Computed values

According to HSE06, HfCu2Zn (P4/mmm) has a N(E) within ~0.2 eV of E_F of 0.534 states/eV per atom, a mean Fermi velocity ⟨v_F⟩ of 5.498 10⁵ m/s, a stiffness matrix element C11 of 109.5 GPa, a stiffness matrix element C12 of 111.7 GPa, a stiffness matrix element C13 of 108.4 GPa and a stiffness matrix element C33 of 149.1 GPa.
According to TM, Cd3Cu2Mn3 (Immm) has a calculated energy band gap of 0.0 eV.
At the r2SCAN level, RuCu5 (P4/mmm) shows an atomic volume of 12 Å^3/atom.
According to DD-r²SCANH, C2H7N3S2 (P-1) (at 1 GPa) has a calculated energy band gap of 3.2 eV.
At the HSE06@PBE level, HfO8Sn3 (P2) (under 3 GPa pressure) shows a calculated energy band gap of 4.2 eV.
At the PBEsol level, Ga4InN3Sb2 (Imm2) shows a N(E) within ~0.2 eV of E_F of 0.304 states/eV per atom.
According to r2SCAN, ZrTiN2 (C2/m) (-4.5% uniaxial strain along [100], other dimensions held) has an avg. NN distance r_NN of 2.141 Å, a shortest Ti–X distance (X in the first shell) of 2.111 Å and a longest Ti–neighbour distance in the first coordination sphere of 2.257 Å.
At the optB88-vdW level, S2Se2TiW (P3m1) shows a N(E) within ~0.2 eV of E_F of 0.325 states/eV per atom.
As measured, MgTa2O6 (P42/mnm) has a band gap of 4.28 eV (absorption edge in optical transmission). According to SCAN+rVV10, MgTa2O6 (P42/mnm) has a calculated energy band gap of 3.3 eV.
According to PET-OMat-S (machine-learned potential), CoPt3Ni4 (Imm2) (+1% biaxial strain in the (100) plane) has an atomic volume of 13 Å^3/atom.
At the r²SCAN+D4 level, Br9C7N (Fdd2) shows an E_f of 0.1 eV per atom.
At the r2SCAN level, Sc2TiNbGe2 (P-4m2) (+1.5% biaxial strain in the (001) plane) shows an atomic volume of 19 Å^3/atom.
At the r2SCAN level, Ag2Al2S5Zn (Cm) shows an atomic volume of 21 Å^3/atom.
At the vdW-DF-cx level, CuSnO2 (C2/m) shows a net magnetization of 0.0 Bohr magnetons per atom.
According to PBEsol, RuTa6Zr (I4/mmm) has a N(E) within ~0.2 eV of E_F of 0.948 states/eV per atom.
At the PBEsol level, Ag2V (Cmcm) (remark: doubtful) shows an avg. NN distance r_NN of 2.772 Å, a length of lattice vector a of 8.355 Å and an Ag-site bond length averaged over the 10 nearest neighbours of 2.823 Å.
At the r2SCAN level, Ga4MnNi (P4/mmm) (at the lattice parameters of MnNiSi4) shows a calculated energy band gap of 0.0 eV.
At the r2SCAN level, CoRhSe4V (Cm) shows a crystallographic density D_x of 6.904 g cm⁻³, an avg. NN distance r_NN of 2.450 Å, a length of lattice vector a of 12.97 Å, a b-axis length of 3.652 Å, a unit-cell parameter c of 6.072 Å and a cell angle beta (conventional cell) of 117.9 degrees.
At the r2SCAN level, Co5Ir (P-62m) shows an E_f of 0.0 eV per atom.
According to PBEsol, CuGa2YZn (I4mm) has an atomic volume of 17 Å^3/atom.
At the PBEsol level, CdLa2Pd2 (P4/mbm) shows an E_f of -0.7 eV per atom.
At the PBEsol level, CaZnGa3 (I-4m2) shows a N(E) within ~0.2 eV of E_F of 0.199 states/eV per atom, a G_H of 39.09 GPa, a VRH Young's modulus of 97.31 GPa, a stiffness matrix element C11 of 103.3 GPa, a stiffness matrix element C12 of 38.64 GPa and a stiffness matrix element C13 of 36.66 GPa.
At the r²SCAN+rVV10 level, Au3Mo (R-3m) shows an atomic volume of 17 Å^3/atom.
According to r2SCAN, Ga2GeIr4SnSr4 (I4mm) has a N(E) within ~0.4 eV of E_F of 0.456 states/eV per atom.